First-principles data

Zr2SSe3 (C2/m) was studied in HSE06+D3(BJ), where its calculated energy band gap equals 1.0 eV.
wurtzite ZnSe (P63mc) (+1% uniaxial strain along [11-20]) was studied in PBEsol+U, where its calculated energy band gap equals 1.4 eV. As measured, unstrained ZnSe (wurtzite, P63mc) has a band gap of 2.83 eV (300 K, direct).
Within DFT (PBEsol), scandium thallium sulfide (ScTlS2) (R-3m) is found to have a calculated energy band gap of 0.6 eV. In the lab, ScTlS2 (P63/mmc) shows a band gap of 1.51 eV (optical).
Within DFT (PBEsol), FeCo3Ni2 (P2/m) is found to have a calculated energy band gap of 0.0 eV.
Within HSE06 hybrid DFT, strontium yttrium scandium oxide (Sr4YSc7O16) (Pm) (at p = 4 GPa) is found to have a calculated energy band gap of 5.2 eV.
Within MS-PBEl, SiSn (P63mc) (-1% biaxial strain in the (0001) plane) is found to have a calculated energy band gap of 0.8 eV.
Within mBEEF, MnP-type platinum monogermanide (Pnma) (+3% (001) biaxial strain) is found to have a calculated energy band gap of 0.0 eV. When unstrained PtGe (B31, Pnma) is measured, the band gap is 0 eV (a metal, no gap).
strontium copper germanide (SrCuGe2) (R-3m) was studied in HSE06 hybrid DFT, where its calculated energy band gap equals 0.0 eV.
LiMgN (F-43m) was studied in DFT-LDA, where its calculated energy band gap equals 2.4 eV. Experiment gives LiMgN (alloy, Fm-3m) a band gap of 3.3 eV.
Within HSE06 hybrid DFT, intermetallic Ti2TaNbCu8 (C2/m) (+2% biaxial strain in (010), no Poisson relaxation) is found to have a calculated energy band gap of 0.0 eV.
Within HSE06 hybrid DFT, Ca3Cd2 (Immm) is found to have a calculated energy band gap of 0.0 eV.
Within DFT (PBEsol), SnHg2GeAs2P2 (C2) is found to have a calculated energy band gap of 0.0 eV.
Within r2SCAN meta-GGA, rubidium gold arsenide (Rb2AuAs) (Cmcm) (constrained to the Cs2AuAs lattice) is found to have a calculated energy band gap of 1.1 eV.
Within HSE06 hybrid DFT, intermetallic HfZnBi (I4/mmm) (constrained to the TiZnBi lattice) is found to have a calculated energy band gap of 0.0 eV.
SrCa2Sb2 (P-3m1) was studied in HSE06 hybrid DFT, where its calculated energy band gap equals 1.8 eV.
Within HSE06 hybrid DFT, HfAuGa (F-43m) is found to have a calculated energy band gap of 0.9 eV.
Within N12, PbCl4 (lead(IV) chloride) (C2/c) (at p = 3 GPa) is found to have a calculated energy band gap of 1.4 eV.
Ca5S4Se (C2/m) was studied in AM05, where its calculated energy band gap equals 2.2 eV.
Within PBEsol+D3(BJ), Al3N2Sb (P3m1) is found to have a calculated energy band gap of 0.0 eV.
Within HSE06 hybrid DFT, Cu3S2Se (R3m) is found to have a calculated energy band gap of 0.0 eV.
Within HSE06 hybrid DFT, indium aluminum phosphide (InAlP2) (P-4m2) (+1.5% (110) biaxial strain) is found to have a calculated energy band gap of 2.1 eV. Experiment gives In0.5Al0.5P (zincblende random alloy, F-43m) a smallest direct gap of 2.6 eV (film, low-temperature optical absorption).
intermetallic Zr2Fe2Al (C2/m) was studied in r2SCAN meta-GGA, where its calculated energy band gap equals 0.0 eV.
Cs2Pd3Se4 (Fmmm) was studied in HSE06 hybrid DFT, where its calculated energy band gap equals 1.9 eV.
Within HISS, BiZn2Ca2Sr2As3 (Cm) is found to have a calculated energy band gap of 1.2 eV.
Within HSE06 hybrid DFT, magnesium nickel boride (MgNi2B2) (I4/mmm) is found to have a calculated energy band gap of 0.0 eV.
La3As2P (P-3m1) was studied in optB88-vdW, where its calculated energy band gap equals 0.0 eV.
Within r2SCAN meta-GGA, GeS2 (germanium disulfide) (Fdd2) (+0.8% strain applied along the [010] axis) is found to have a calculated energy band gap of 2.8 eV. In the lab, unstrained GeS2 (amorphous) shows an optical gap of 3.15 eV.
B3N2As (I-4m2) was studied in HSE06 hybrid DFT, where its calculated energy band gap equals 1.7 eV.
In3Ga2As5 (R3m) (on the lattice of In3Ga2P5) was studied in HSE06 hybrid DFT, where its calculated energy band gap equals 0.9 eV.
Within HSE06 hybrid DFT, α-vanadium(V) oxide (Pmmn) (+4.5% strain applied along the [010] axis) (remark: doubtful: it relaxed to a cell whose proportions differ from the given one's by over 8%) is found to have a calculated energy band gap of 3.8 eV. Measurements on unstrained V2O5 (orthorhombic alpha-V2O5, Pmmn) find an optical gap of 2.47 eV (powder, UV-Vis absorption).
Zn4Hg4Se7S (P1) was studied in HSE06 hybrid DFT, where its calculated energy band gap equals 1.1 eV.
Within HSE06 hybrid DFT, rubidium copper vanadium sulfide (RbCu2VS4) (Ama2) (under +2.25% shear between [100] and [010]) is found to have a calculated energy band gap of 2.2 eV. As measured, unstrained RbCu2VS4 (Ama2) has a band gap of 1.45 eV (optical measurement).